Computed values

GGA-PBEsol predicts that the (010) facet of Cu2HgSnS4 (Pmn2_1) (13.4 Å thick film) has a computed bandgap energy of 0.00 eV. Experiment gives bulk Cu2HgSnS4 (I-42m) a band gap of 0.9 eV (powder, diffuse reflectance).
HSEsol predicts that CaZnCl4 (I4_1/a) has a computed bandgap energy of 5.91 eV.
r2SCAN-L predicts that CaNi4Sb2 (I4/mcm) has a computed bandgap energy of 0.00 eV.
RS-DDH gives AtBr3 (Cmc2_1) a computed bandgap energy of 1.36 eV.
r²SCAN predicts that Sr2AcYO4I2 (Amm2) has a computed bandgap energy of 3.44 eV.
r2SCAN+rVV10 predicts that the (010) facet of Ga2V2O7 (C2/m) (4.3 Å thick film) has a computed bandgap energy of 0.00 eV.
HSE predicts that the (110) facet of Ta5W4Cu (P4/mmm) (9.1 Å thick film) has a computed bandgap energy of 0.00 eV.
HSE gives the (110) surface of PdAg2GaF6 (P-1) (9.7 Å film) a computed bandgap energy of 0.00 eV.